Calculated properties

tetragonal BiAgNa2Sb2 (P-4m2)
functional: RPBE
remark: doubtful
density of states N(E) averaged over approximately EF ± 0.2 eV: 0.077 states/eV per atom

ZrS2 (Pca21)
functional: MACE-MPA-0 (machine-learned potential)
formation energy per atom: -1.40 eV/atom
measured: ZrS2 (trigonal, P-3m1): formation enthalpy -1.97 eV/atom

hexagonal AlSc2P3 (P-6m2), at p = 2.5 GPa
functional: LDA (VWN)
density of states N(E) averaged over approximately EF ± 0.2 eV: 0.196 states/eV per atom

cubic CoInF4 (P-43m)
functional: HSE
calculated bandgap energy: 0.00 eV

tetragonal Hf2SrBaO6 (I-42m), under biaxial strain of -2% in the (110) plane
functional: GGA-PBE
calculated lowest direct bandgap: 4.018 eV

trigonal ZrCdCSe (P3m1), uniaxial strain ∥ [0001]: +2%
functional: GW (G0W0 from PBE)
calculated lowest direct bandgap: 1.460 eV

hexagonal TaSi2
functional: GGA-PBEsol
volume per atom: 14.3 Å³/atom
measured: volume 14.47 Å³/atom (diffraction)

SnGeSi2O8 (Cmm2)
functional: PBEsol+D3
hole effective mass mh* harmonically averaged over directions: 1.381 m0

MoCrC2 (P63/mmc)
functional: GGA-PBEsol
lattice constant a: 2.796 angstrom
c: 10.87 angstrom
crystal density: 7.761 g/cm3
mean nearest-neighbour distance: 2.075 angstrom
shortest C–neighbor distance in the first coordination shell: 2.038 angstrom
distance from C to its farthest first-shell neighbor: 2.186 angstrom

cubic PbP (Fm-3m), at p = 4 GPa
functional: PET-OMat-S (machine-learned potential)
polycrystalline longitudinal sound velocity: 3.678 km s⁻¹
shear sound speed (polycrystalline): 1.831 km s⁻¹
Debye temperature from elastic wave velocities: 215.0 K

2H-ZnS, under biaxial strain of -2.4% in the (0001) plane
functional: GGA-PBEsol
energy difference ΔE with respect to the unstrained lattice: 11.77 meV/atom
⟨σ∥⟩ (tension positive): -4.034 GPa

InGa3As4 (P-43m)
functional: GGA-PBE
volume per atom: 25.2 Å³/atom

grattarolaite (Fe3PO7) (R3m), +1.2% biaxial strain in the (0001) plane
functional: GGA-PBE
remark: not the ground state; doubtful
CBM effective mass: 2.72 m0

hexagonal Co6MgSi6 (P6/mmm)
functional: SevenNet-l3i5 (machine-learned potential)
lowest q = 0 optical phonon frequency ν_opt (minus sign if imaginary): -65.22 cm⁻¹

rhombohedral TiMnO3 (R3c), at p = 2 GPa
functional: r²SCAN
net spin moment: 0.00 μ_B/atom

tetragonal Bi2RuBa (I4/mmm)
functional: SevenNet-l3i5 (machine-learned potential)
formation energy per atom: -0.35 eV/atom